DFT results

LDA run on Cu2HgSnSe2Te2 in Fmm2 finished: DOS near EF (about ±0.2 eV) = 0.098 states/eV per atom
MACE-MPA-0 (machine-learned potential) run on GeSe₂ in Pbcn (remark: doubtful: it relaxed to a cell whose proportions differ from the given one's by over 8%) finished: heat of formation = -0.08 eV atom⁻¹ [experimental value: GeSe2 (P21/c): formation enthalpy -102 kJ/mol, or -0.353 eV per atom (by combustion calorimetry in fluorine)]
HSE run on Hf2BiN in P63/mmc finished: V/N = 17.5 Å3/atom
r²SCAN0 run on MgGa₂O₄ in Cmcm finished: computed band gap = 6.19 eV
GGA-PBEsol run on RbLaO₂ in P6₃/mmc finished: ΘD (elastic) = 303.7 K
r²SCAN run on LaYO₃ in R3̄ finished: total (electronic + ionic) dielectric constant = 18.6 [experimental value: LaYO3 (Pnma): static permittivity 29 (film, La2O3 and Y2O3 combined 1:1)]
PET-MAD-S 1.6 (machine-learned potential) run on Au2AgZn in P4/mmm, at 9 GPa finished: lowest zone-center optical phonon frequency (negative if imaginary) = 69.94 1/cm
GGA-PBEsol run on SrInGe in C2/m finished: compression modulus = 44 GPa
GGA-PBEsol run on MoPt₂ in Fd3̄m (remark: doubtful: two programs disagree under PBEsol) finished: Drude plasma energy ħω_p averaged over directions = 2.657 eV
TM run on PbSiGe₄ in Cc finished: DOS near EF (about ±0.4 eV) = 0.062 states/eV per atom
r²SCAN+SOC run on AuSbSn in P4/nmm finished: heat of formation = 0.14 eV atom⁻¹
r²SCAN run on wurtz-stannite MgCu₂SiS₄, +1% biaxial strain in the (001) plane (remark: without LO-TO splitting) finished: highest optical phonon frequency at Γ = 509 1/cm